Simulation summary

Experimentally, Bi2O3 (P-421c) has a volume of 16.91 Å³/atom (diffraction). According to DFT-r2SCAN, Bi2O3 in No. 164 has a mean atomic volume of 24.4 A^3/atom.
At the DFT-r2SCAN level, MgBeIn2Te5 in No. 156 shows a mean atomic volume of 32.3 A^3/atom.